Computed values

A free-standing 2D crystal of HfZrS2Te2 in Cm (2 layers) was studied in HSE06+D3(BJ), where its calculated band gap equals 0.39 eV.
The (100) surface of RuRh3 in I4/mmm (5.7 Å film) was studied in r2SCAN-L, where its surface energy equals 2.54 J/m².
PbVAsO6 in P312 was studied in DFT (PBEsol), where its elastic constant C13 equals 61.02 GPa, its elastic constant C33 equals 116.7 GPa, its elastic constant C44 equals 42.82 GPa, its Poisson's ratio (Hill average) equals 0.320, its longitudinal speed of sound in a polycrystal equals 5.238 km/s and its transverse speed of sound in a polycrystal equals 2.694 km/s.
Within DFT (PBEsol), Al at the Si position (Al(Si)) in BaCuSi2P3 in P21/m (1 in 8) is found to have a substitution energy of 0.20 eV.
Within PET-OMat-S (machine-learned potential), V5Cr4Ni in P4/mmm is found to have a volume of 12.4 Å³ per atom.
barium zirconate in I4/mcm was studied in DFT-LDA, where its calculated widest gap near the Fermi level equals 3.216 eV and its calculated gap between filled and empty levels equals 3.216 eV. When BaZrO3 (Pm-3m) is measured, the band gap is 5.1 eV (powder, UV-vis diffuse reflectance).
Within SevenNet-l3i5 (machine-learned potential), Ti6In2O in Fm-3m is found to have a bulk modulus of 128 GPa.
Within DFT (PBEsol), K3ScH4F2 in P-1 (remark: doubtful: the cell and its end members may not have kept one structure) is found to have an energy of mixing from K3ScF6 and K3ScH6 in the C2/m structure of -2.559 meV/atom.
MgCd4S5 in I-4m2 was studied in DFT (PBEsol), where its volume equals 24.2 Å³ per atom.
P substituting for O in BaLu2O4 in I41/amd (1 in 16) was studied in r2SCAN meta-GGA (remark: doubtful: two programs disagree under PBEsol), where its largest spin moment on one atom equals 0.579 μB.
Within SevenNet-0 (machine-learned potential), ZrCrB in P4/nmm is found to have a shear modulus (Hill average) of 38.17 GPa, a Young's modulus (Hill average) of 102.9 GPa, an elastic constant C11 of 196.8 GPa, an elastic constant C12 of 175.8 GPa, an elastic constant C13 of 83.99 GPa and an elastic constant C33 of 96.67 GPa.
η-manganese(II) nitride(110) surface in I4/mmm (4.0 Å film) was studied in HSE06 hybrid DFT (remark: not the ground state), where its density of states within about 0.2 eV of the Fermi level equals 0.208 states/eV per atom, its spin polarisation near the Fermi level equals 99.99 % and its largest spin moment on one atom equals 3.946 μB.
RuSn2 in I4/mcm was studied in MS-PBEl, where its density of states within about 0.4 eV of the Fermi level equals 0.656 states/eV per atom.
Within HSE06 hybrid DFT, Sn2Ge3Se4Te in Cm is found to have an energy of formation of -0.22 eV per atom.
A neutral W vacancy (V(W)) in WMo5N6 in R32 (48-atom cell) was studied in r2SCAN meta-GGA, where its density of states within about 0.4 eV of the Fermi level equals 0.488 states/eV per atom.
A neutral N vacancy (V(N)) (site 3 of 7) in InGa4Al2N7 in Cm (42-atom cell) was studied in TASK, where its largest spin moment on one atom equals 0.132 μB.
VCo3Ga2(110) surface in P4/mmm (11.4 Å film) was studied in vdW-DF2, where its density of states within about 0.2 eV of the Fermi level equals 0.827 states/eV per atom.
Y4TaN5 in I4 was studied in HSEsol, where its calculated band gap equals 0.00 eV.
Co3Ni5 in Cmmm was studied in HSE06 hybrid DFT, where its density of states within about 0.4 eV of the Fermi level equals 0.359 states/eV per atom, its spin polarisation near the Fermi level equals -40.03 % and its largest spin moment on one atom equals 2.246 μB.
Within r2SCAN+rVV10, a neutral I vacancy (site 3 of 4) in MoI3 in Pmmn (32-atom cell, Mo-rich) is found to have a defect formation energy of 2.04 eV.
Within r2SCAN+rVV10, the (11-20) surface of CrAlF6 in R-3 (9.9 Å film) (remark: doubtful: it includes the strain energy of another functional's geometry) is found to have a surface energy of 1.17 J/m².
NbV5MoMn in Amm2 was studied in BEEF-vdW, where its density of states within about 0.4 eV of the Fermi level equals 1.124 states/eV per atom.
Within LAK, a neutral Pd vacancy (V(Pd)) (site 3 of 5) in WPd12In3 in P4/mmm (32-atom cell, from the pure elements) (remark: doubtful: it includes the strain energy of another functional's geometry) is found to have a defect formation energy of 0.80 eV.
Within r2SCAN meta-GGA, a neutral Ni vacancy in VNiGa in I4mm (27-atom cell, from the pure elements) is found to have a defect formation energy of 1.37 eV.